Simulation summary

SnCuAuAg [P2$_1$/m]
functional: PET-OMAD-S (machine-learned potential)
remark: without LO-TO splitting
maximum zone-center phonon frequency (no LO-TO splitting): 171 cm⁻¹

germanium carbide [P2/m], nanosheet, 2 layers thick
functional: rVV10
calculated E$_{gap}$: 0.00 eV

Mo$_6$Ta$_2$Ti(11$\bar{2}$0) [P$\bar{3}$1m], slab thickness = 7.7 Å
functional: r2SCAN+SOC
electronic density of states near the Fermi level (within about 0.2 eV): 0.863 states/eV per atom

vacancy-ordered double perovskite rubidium hexabromopalladate [Fm$\bar{3}$m]
functional: HSE06
unit-cell parameter a: 10.62 Å
mass density: 4.191 g/cm^3
mean nearest-neighbour (NN) spacing: 2.757 Å
minimum interatomic distance: 2.471 Å
lab value: a = 10.25 Å (K2PtCl6 type)

tellurium trioxide [R$\bar{3}$c], Cr$_{Te}$ defect, sublattice concentration 1/8
functional: HSE06
calculated maximum gap around the Fermi energy: 2.224 eV
calculated HOMO-LUMO gap: 2.224 eV
lab value: undoped TeO3 (VF3-type rhombohedral (phase I, beta-TeO3), R-3c): band gap 3.25 eV (powder)

KSr2RuO5 [Immm], (010) surface, 12.2 Å film
functional: HSE06
remark: not the ground state; doubtful
calculated E$_{gap}$: 0.78 eV

pyrite-type tin dioxide
functional: HSE06
calculated maximum gap around the Fermi energy: 2.568 eV
calculated HOMO-LUMO gap: 2.568 eV
lab value: SnO2 (P42/mnm): band gap 3.5 eV (approximate)

SrPb2Te3 [P-3m1], (10-10) surface, 11.9 Å film
functional: HISS
ionization potential: 5.42 eV

GaTi$_4$Ge$_7$ [C2]
functional: GAM
electronic density of states near the Fermi level (within about 0.4 eV): 0.289 states/eV per atom

Al2S2Se [C2/m], sheet, 2 layers
functional: rVV10
calculated minimum direct band gap: 2.310 eV

Ca2MnV2O8 [C2/m]
functional: r2SCAN+rVV10
net magnetic moment μ: 0.38 μ_B/atom

NbSi$_4$C$_5$ [P3m1], v$_{Si}^{×}$ defect (site 4 of 4), relative to the pure elements, supercell of 70 atoms
functional: MS1
remark: doubtful: it includes the strain energy of another functional's geometry
E$_f$: 7.38 eV

double perovskite barium lutetium tantalate
functional: HSE06
calculated maximum gap around the Fermi energy: 5.068 eV
calculated HOMO-LUMO gap: 5.068 eV

W$_5$V$_4$(110) [I4/mmm], slab thickness = 13.0 Å
functional: PBEsol
electronic density of states near the Fermi level (within about 0.2 eV): 0.783 states/eV per atom

Ti2InAl [P4/mmm]
functional: PBEsol
electronic density of states near the Fermi level (within about 0.4 eV): 0.825 states/eV per atom
Voigt–Reuss–Hill shear modulus: 63.12 GPa
polycrystalline Young's modulus (Hill): 160.0 GPa
elastic modulus C$_{11}$: 203.7 GPa
elastic modulus C$_{12}$: 67.80 GPa
elastic modulus C$_{13}$: 76.68 GPa

AuCrTe2 [R-3m], (10-10) surface, 4.6 Å film
functional: HSE06
remark: doubtful: it includes the strain energy of another functional's geometry
E$_{surf}$: 0.50 J/m²